CoIn5Yb (P4/mmm) by DFT (r2SCAN) (remark: metallic, and in good metals electrons carry most of the heat) => bulk-to-shear modulus ratio 1.68, longitudinal sound velocity 3.66 km/s, sound velocity v_T (shear mode) 2.11 km/s, average sound velocity 2.34 km/s, Debye temp. 249 K, κ_ph,min 0.56 W m⁻¹ K⁻¹; vs experiment: Debye temperature = 216 K (single crystal, calorimetric, T^3 term of heat-pulse specific heat below about 6 K)